formula & symmetry & system & method & remark & result & lab value \\
\hline
Ba$_2$Mg$_3$F$_{10}$ & C2/m, monoclinic & point defect $\mathrm{S_{F}}$, Wyck. 4i, x/a = 0.37, y/b = 0, z/c = 0.26 & HSE & further charges may be stable & charge-state transition level (+3/+2) referenced to the VBM 2.23 eV; charge-state transition level (+3/+2) under the CBM 7.26 eV; charge-state transition level (+2/+1) referenced to the VBM 2.57 eV; charge-state transition level (+2/+1) under the CBM 6.91 eV; charge-state transition level (+1/0) referenced to the VBM 3.31 eV; charge-state transition level (+1/0) under the CBM 6.17 eV & - \\
CaSnO$_3$(1 0 1) & Imma, orthorhombic & Ca-terminated, with 2 O beneath, from the bulk band edges & HSE & - & ionisation energy 5.86 eV & CaSnO3 (Pnma): ionisation energy = 8.305 eV (film, 12 nm, in situ UPS) \\
CaAl$_2$O(BO$_3$)$_2$ & R$\bar{3}$c, rhombohedral & point defect $\mathrm{Al_{Ca}}$, under the most favorable growth conditions for the defect & r²SCAN with HSE06 band edges & - & formation energy ΔE$_f$ with the Fermi level at the center of the bandgap 2.32 eV & - \\
diamond cubic Si & Fd-3m & Al on Si's site next to Sn on Si's site & HSE & - & association energy (energy cost of separating the pair) for $\mathrm{Al_{Si}}^{-1}$ + $\mathrm{Sn_{Si}}^{0}$ → ($\mathrm{Al_{Si}}$-$\mathrm{Sn_{Si}}$)$^{-1}$ -0.07 eV & - \\